Rh$_{2}$NiGa$_{3}$ (space group P4/mmm) by HSE12+SOC → calculated band gap 0.00 eV
Hf$_{3}$CuC (space group Cmcm) by HSE06 hybrid DFT → calculated band gap 0.00 eV
MgLa$_{2}$NbO$_{6}$ (space group R$\bar{3}$) by r2SCAN+rVV10 → calculated band gap 0.00 eV
Sc4Nb4Bi3As (space group Amm2) by r2SCAN meta-GGA → calculated band gap 0.00 eV
Ba$_{2}$GaSnAs (space group P2$_{1}$/m), (0 1 0) face, 4.6-Å-thick slab by HSE12 → calculated band gap 1.59 eV
Cr3PtAu4 (space group Cmmm) by HSE06 hybrid DFT (remark: not the ground state) → calculated band gap 0.00 eV
PdNi$_{5}$ (space group P$\bar{6}$m2), (11$\bar{2}$0) face, 6.3-Å-thick slab by HSE06 hybrid DFT → calculated band gap 0.00 eV
GeP (space group P-3m1) by TASK → calculated band gap 0.00 eV; vs observed: GeP (C2/m): band gap 0.9 eV